| formula | symmetry | measured | method | result |
|---|---|---|---|---|
| Sc2GaAl | Fm-3m | - | r²SCAN | total magnetic moment per atom 0.0 μ_B/atom |
| half-Heusler LuNiBi | #216 | - | r²SCAN | shear modulus 58.6 GPa; Young's modulus E 145 GPa |
| Sr4La3Te4Cl6 | R-3m | - | r²SCAN | volume 32 Å3/atom |
| La2PdPtBi2 | #160 | - | HSE06 with spin-orbit coupling | calculated energy gap 0.0 eV |
| CaP2N4 | #40 | - | r²SCAN | total magnetic moment per atom 0.0 μ_B/atom |
| Rb2CuVS4 | #70 | volume 26.55 Å³/atom (293 K, diffraction) | PBE | volume 28 Å3/atom |
| Lu2MnPd2 | #71 | - | r²SCAN | volume 20 Å3/atom |
| Rb2LiCrI6 | #164 | - | r²SCAN | maximum local magnetic moment 3.10 μ_B; magnetization 0.00 T; energy advantage of parallel spin alignment over the best alternative arrangement -3 meV per magnetic atom |